First-principles data

O6Si2Ti (space group C222), ordering with C222 symmetry, 67% of pairs unlike; PBE; volume 16.1 Å³ per atom
KInOSe (space group Pmm2), +2.4% uniaxial strain along [100]; MACE-MPA-0 (machine-learned potential); volume 26.7 Å³ per atom
HfO6Pb2Ru (space group C2/m); MACE-MPA-0 (machine-learned potential); volume 13.5 Å³ per atom
CdMg2S4Zn (space group Pm); r2SCAN; volume 22.5 Å³ per atom
AlCu (space group R-3m); PBE; volume 13.8 Å³ per atom [lab value: AlCu (C2/m): volume 14.03 Å³/atom (diffraction)]
HfNZr (space group Cmmm); MACE-MPA-0 (machine-learned potential); volume 15.9 Å³ per atom
GeO4Si (space group Cmmm), [100] axis strained uniaxially by +1.2%; r2SCAN; volume 8.6 Å³ per atom
HgMn3STe3 (space group P3m1); PBEsol; volume 28.7 Å³ per atom
AgCo5Sn2 (space group Amm2), at 5 GPa; PBEsol; volume 12.9 Å³ per atom
wurtzite TeZn, +0.8% isotropic strain within the (0001) plane; PBE; volume 29.9 Å³ per atom [lab value: unstrained TeZn (P63mc): volume 27.59 Å³/atom (diffraction)]
HfO6Pb2Sn (space group P4mm); PBEsol; volume 13.9 Å³ per atom
Mo2ReS8Ta (space group Pmm2), -0.5% isotropic strain within the (010) plane; rev-vdW-DF2; volume 17.7 Å³ per atom
CoPtCu6 (space group P-6m2), -1.5% biaxial strain in the (0001) plane; PBE; volume 12.2 Å³ per atom
CSi3 (space group P3m1); PET-OMat-S (machine-learned potential); volume 14.8 Å³ per atom
Cu2InGaO4 (space group P-3m1), -2.4% uniaxial strain along [1-100]; PBEsol; volume 12.2 Å³ per atom
O4SiSn (space group Cmmm), +2.4% isotropic strain within the (001) plane; r²SCAN+D3(BJ); volume 10.1 Å³ per atom
Ge2W (space group I4/mmm), -0.5% isotropic strain within the (100) plane; PBEsol; volume 14.8 Å³ per atom
GePt2Si (space group P2_1/m); MACE-MPA-0 (machine-learned potential); volume 15.9 Å³ per atom
EuGa3Zn (space group Pm-3m); PBE+U; volume 20.7 Å³ per atom
Zr2Nb2WRe (space group C2/m); SevenNet-l3i5 (machine-learned potential); volume 19.3 Å³ per atom
CaF7HSr3 (space group Amm2); PBEsol; volume 15.3 Å³ per atom
HNaS (space group P4/nmm); LDA; volume 16.7 Å³ per atom
N2TaTi (space group P-6m2); PBE; volume 10.4 Å³ per atom
Se3TeV2 (space group P3m1); PBE+D3(BJ); volume 20.0 Å³ per atom